DFT results

| crystal | symmetry | case | method | remark | result | experimental value |
|---|---|---|---|---|---|---|
| Ni2SnSb | P-6m2 | +1.2% biaxial strain in the (0001) plane | PBEsol | - | volume 17.0 Å^3/atom | - |
| Sr2SnF8 | C2/m | - | RS-DDH | - | calculated lowest direct band-gap energy E_dir 9.950 eV | - |
| MnCo2 | Fd-3m | - | HSE06 | - | volume 12.9 Å^3/atom | - |
| MgCd3S2Se2 | Pm | - | PBEsol | doubtful | static relative permittivity 9.4 | - |
| VSnS2Se2 | P-3m1 | - | HSE06+D3(BJ) | - | lowest zone-centre optic mode frequency (negative when imaginary) 34.59 cm⁻¹ | - |
| TiRhAl2 | P-6m2 | - | LDA (VWN) | - | D(E) averaged from about 0.2 eV below to about 0.2 eV above EF 0.829 states/eV per atom; Fermi velocity averaged over the Fermi surface 3.309 10⁵ m/s | - |
| Pd4SnBi | F-43m | fixed Ag4SnBi cell | HISS | without LO-TO splitting | highest Γ-point phonon frequency 194 cm⁻¹ | - |
| TaAu4 | C2/m | - | r²SCAN | - | D(E) averaged from about 0.4 eV below to about 0.4 eV above EF 0.604 states/eV per atom; G_Hill 24.71 GPa; modulus of elasticity (Hill average) 70.94 GPa; ω_max(Γ) of the simulation cell 151.2 cm⁻¹; Poisson's ratio (Voigt–Reuss–Hill average) 0.435; longitudinal sound speed in the polycrystalline material 3.408 km/s | - |
| Co2PtPdSi2 | P4mm | +2.25% uniaxial deformation along [110], cell otherwise fixed | HSE06 | without LO-TO splitting | highest Γ-point phonon frequency 433 cm⁻¹ | - |
| NbTiC2 | P4/mmm | fixed ZrTiC2 cell | r²SCAN | - | phonon-limited basal-plane resistivity at 300 K 34.31 μΩ-cm; phonon-limited resistivity along the c axis at 300 K 28.76 μΩ-cm; λep 0.800; electronic mean free path ℓ at 300 K 3.360 nm | - |
| HfAuAl | P-62m | - | optPBE-vdW | - | volume 18.5 Å^3/atom | - |
| Ba2Sc2O5 | P4/mmm | - | MACE-MPA-0 (machine-learned potential) | - | ΔEf -3.24 eV atom⁻¹ | - |
| scandium aluminate | Pmn21 | - | HSE06 | - | volume 16.3 Å^3/atom | ScAlO3 (Pnma): volume = 9.30 Å³/atom (293 K, diffraction) |
| CdSiN2 | I-42d | - | r²SCAN | - | calculated band gap Eg 2.20 eV | - |
| ordered W1.5Mo1.5Pt | P-4m2 | - | PBEsol | - | B0 305 GPa | - |
| K2BaO2 | P-3m1 | - | BEEF-vdW | doubtful | mh* (harmonic average over directions) 5.736 mₑ | - |